{"compound": "tetragonal AlCuAg2", "space_group": "P4/mmm, no. 123", "system": "under an applied pressure of 16 GPa", "method": "GGA-PBEsol", "volume [Å³/atom]": 13.5}
{"compound": "wurtzite GaN", "space_group": "P63mc", "method": "r2SCAN meta-GGA", "volume [Å³/atom]": 11.7, "experiment": "volume 11.52 Å³/atom (diffraction)"}
{"compound": "cubic ZrO2", "method": "SevenNet-l3i5 (machine-learned potential)", "volume [Å³/atom]": 11.4, "experiment": "volume 10.99 Å³/atom (diffraction)"}
{"compound": "wurtzite ZnO", "space_group": "P63mc", "system": "+2.4% uniaxial strain along [0001]", "method": "DFT-LDA", "volume [Å³/atom]": 11.4, "experiment": "unstrained ZnO (P63mc): volume 11.90 Å³/atom (298 K, diffraction)"}
{"compound": "Hf2NbMoN4", "space_group": "P3m1", "system": "-0.8% biaxial strain in the (0001) plane", "method": "PET-OMat-S (machine-learned potential)", "volume [Å³/atom]": 11.3}
{"compound": "orthorhombic ZnHgCdS3", "space_group": "Imm2, no. 44", "method": "revPBE", "volume [Å³/atom]": 25.2}
{"compound": "α-Bi2Mg3", "method": "GGA-PBEsol", "volume [Å³/atom]": 27.5}
{"compound": "PbCa3O4", "space_group": "C2/m", "method": "GGA-PBE", "volume [Å³/atom]": 15.2}
{"compound": "orthorhombic Hg3SbAs", "space_group": "Cmme, no. 67", "system": "under an applied pressure of 1.5 GPa", "method": "PET-MAD-S 1.6 (machine-learned potential)", "remark": "doubtful", "volume [Å³/atom]": 25.6}
{"compound": "wurtzite InN", "space_group": "P63mc", "system": "-1.5% biaxial strain in the (0001) plane", "method": "GFN1-xTB (tight binding)", "volume [Å³/atom]": 17.1, "experiment": "unstrained InN (P63mc): volume 15.39 Å³/atom (diffraction)"}
{"compound": "rhombohedral ordered PdSe0.75S1.25", "space_group": "R3, no. 146", "system": "+0.8% biaxial strain parallel to (0001)", "method": "r2SCAN meta-GGA", "volume [Å³/atom]": 18.6}
{"compound": "tetragonal Al2LuBiO6", "space_group": "I-42m, no. 121", "system": "under an applied pressure of 4 GPa", "method": "PET-OMat-S (machine-learned potential)", "volume [Å³/atom]": 10.3}